Computed values

- PbZr$_{3}$Sr$_{4}$O$_{12}$ (space group Im$\bar{3}$m, No. 229), lattice fixed to that of Ba$_{4}$Zr$_{3}$PbO$_{12}$: evGW0@PBEsol computed electronic band gap 3.6 eV
- PdRbKO$_{2}$ (space group C2/m, No. 12): DFT (r2SCAN) mean high-frequency relative permittivity 4.134, polarization-averaged long-wavelength refractive index 2.033
- Rb$_{6}$OTe$_{2}$ (space group P$\bar{3}$m1, No. 164): hybrid DFT (HSE06) computed electronic band gap 2.4 eV
- CdZnS2 (space group P-4m2), at 1.5 GPa: PET-OMat-S (machine-learned potential) volume 22 Å³ per atom
- CoZrSi$_{2}$ (space group R$\bar{3}$m, No. 166): PET-OMat-S (machine-learned potential) B$_{0}$ 161 GPa
- plattnerite (PbO$_{2}$), +1.5% [100] uniaxial strain: DFT (LDA) (remark: doubtful: the cells may differ in a second way, such as a distortion that only some of them made, so their differences needn't come from the stated change) computed electronic band gap 0.3 eV; vs expt.: unstrained PbO2 (β, P42/mnm): optical gap 1.7 eV
- Zn8SeTe7 (space group P3m1): PET-OMAD-S (machine-learned potential) B$_{0}$ 50 GPa
- zinc-blende SrO (space group F-43m): PET-OMat-S+D3(BJ) (machine-learned potential) volume 22 Å³ per atom; vs expt.: SrO (Fm-3m): volume 17.01 Å³/atom (diffraction)
- Si$_{2}$GeSn (space group R$\bar{3}$m, No. 166): PET-MAD-S 1.6 (machine-learned potential) (remark: without LO-TO splitting) highest-frequency Γ mode without LO–TO splitting 471 1/cm
- Cu$_{2}$PtHf (space group P4/mmm, No. 123): hybrid DFT (HSE06) lowest optical-branch frequency at the BZ center (negative for an imaginary mode) 69.53 1/cm
- In3AlNSb3 (space group Amm2), +4.5% shear strain between [010] and [001]: DFT-PBEsol computed electronic band gap 0.0 eV
- Cs2KMoBrF5 (space group I4mm), +1.5% biaxial strain in the (001) plane: r2SCAN+D3(BJ)-ATM max. atomic spin moment m$_{s}$ 1.951 μ_B, energy difference ΔE with respect to the unstrained lattice 1.782 meV per atom, avg. in-plane stress (+ = tension) 0.794 GPa